DFT results

Compound, Symmetry, System, expt., Functional, Remark, Result
SrFeNO₂, P4/mmm, -, -, r2SCAN, -, calculated E_gap 0.00 eV
VGa₂, P6₂22, -, -, PBEsol, -, density of electronic states g(E) within roughly 0.2 eV on either side of the Fermi level 0.866 states/eV per atom
InGaSSe, -, sheet, -, HSE06@PBE, -, calculated direct band gap 2.364 eV
HfGeO₄ (hafnium germanate), Cmmm, on the lattice of TiGeO4, -, r2SCAN, -, min. optical phonon freq. at Γ (imag. as negative) -81.58 cm-1
cubic zirconium nitride, -, -, "shear modulus = 160 GPa, Young's modulus = 510 GPa (fcc), C11 = 471 GPa (rock salt), C12 = 88 GPa (rock salt)", r2SCAN, -, density of electronic states g(E) within roughly 0.2 eV on either side of the Fermi level 0.324 states/eV per atom; Fermi velocity averaged over the Fermi surface 10.46 10⁵ m/s; VRH shear modulus G 159.7 GPa; polycrystalline Young's modulus (Hill) 398.7 GPa; elastic stiffness coefficient c11 560.0 GPa; elastic stiffness coefficient c12 116.2 GPa
rutile vanadium dioxide, P4₂/mnm, +2.4% biaxial strain in the (001) plane, -, MACE-MPA-0 (machine-learned potential), -, strain energy per atom 6.786 meV per atom; average in-plane stress (σ_xx + σ_yy)/2 (tensile > 0) 3.387 GPa
BaSrF4, P4/nmm, +1% biaxial strain in the (001) plane, -, PBEsol, -, unit-cell parameter a 4.238 Å; length of lattice vector c 11.88 Å; density ρ 4.686 g/cm^3; mean distance to the closest neighbouring atom 2.573 Å; minimum first-shell coordination distance d_min of Sr 2.539 Å; maximum distance from Sr to its first-shell neighbors 2.544 Å
GaAlAs2, P3m1, "+3.6% biaxial strain in the (0001) plane, other dimensions held", -, PBEsol, -, m_e* 0.04 m0
MnFe2, P-3m1, "-4.5% biaxial strain in the (0001) plane, other dimensions held", -, PBE, -, density of electronic states g(E) within roughly 0.2 eV on either side of the Fermi level 1.417 states/eV per atom; Fermi velocity averaged over the Fermi surface 3.335 10⁵ m/s; strain energy per atom 106.6 meV per atom; average in-plane stress (σ_xx + σ_yy)/2 (tensile > 0) -42.83 GPa
Pt₃IrAl₄, R3, -, -, PBEsol, -, density ρ 12.84 g/cm^3; mean distance to the closest neighbouring atom 2.564 Å; unit-cell parameter a 6.883 Å; length of lattice vector c 8.375 Å; mean distance d_avg of the 7 nearest atoms from the Ir site 2.586 Å
RbSrVO₄, P2₁2₁2₁, -, -, PBE+U, -, magnetic moment per atom 0.00 Bohr magnetons per atom
ordered MoS₀.₅Se₁.₅, P3̄m1, -, -, PBE+D3(BJ), -, formation energy per atom -0.75 eV per atom
FeO (iron(II) oxide), P4₂/mmc, -, "FeO (Fm-3m): ordered moment = 4.03 μB (for Fe, for the composition Fe₀.₉₉O, at 8 K, by neutron diffraction, on a powder)", PBE, not the ground state, density of electronic states g(E) within roughly 0.2 eV on either side of the Fermi level 0.918 states/eV per atom; Fermi velocity averaged over the Fermi surface 1.808 10⁵ m/s; spin polarisation near the Fermi level -61.94 %; highest spin magnetic moment among all atomic sites 2.080 μ_B
MgGe₂TiO₅, P3m1, on the lattice of MgGe2HfO5, -, rVV10, doubtful: the gap is so narrow that the bands may be crossed or inverted, calculated E_gap 0.05 eV
SrHfP₂, R3̄m, at 0.5 GPa, -, revPBE, -, volume per atom 23.0 A^3/atom
Mg₆ZnSe₇, R3̄m, -, -, SevenNet-0 (machine-learned potential), -, bulk modulus B_0 68 GPa
Zr₂Co₂BiSb, R3m, -, -, PBEsol, doubtful, harmonic mean of the directional hole effective masses 0.972 m0
Ru₂HgSi, P4/mmm, +1.2% uniaxial strain along [110], -, PBE, -, calculated E_gap 0.00 eV
Hf₂VS₆, C2/m, -, -, PBE+D3(BJ), -, unit-cell parameter a 12.90 Å; lattice constant b 3.479 Å; length of lattice vector c 8.258 Å; density ρ 5.577 g/cm^3; mean distance to the closest neighbouring atom 2.448 Å; β angle of the conventional unit cell 105.4 deg
Y₂Ti₂O₃S₃, P4̄m2, at 2.5 GPa, -, PBEsol, -, volume per atom 16.2 A^3/atom
Fe₂CoPtNi₄, Pmm2, +1.5% uniaxial strain along [010], -, MACE-MPA-0 (machine-learned potential), -, volume per atom 11.9 A^3/atom
Ti4Cr2AlSn4, Immm, -, -, PBE, -, magnetic moment per atom 0.24 Bohr magnetons per atom
CsCl-type cesium fluoride, Pm3̄m, -, CsF (Fm-3m): bulk modulus = 25 GPa, r2SCAN, -, bulk modulus B_0 32 GPa
CrTiCO, Cm, on the lattice of CrTiCN, -, r2SCAN, -, density of electronic states g(E) within roughly 0.4 eV on either side of the Fermi level 0.487 states/eV per atom; spin polarisation near the Fermi level 11.49 %; highest spin magnetic moment among all atomic sites 2.039 μ_B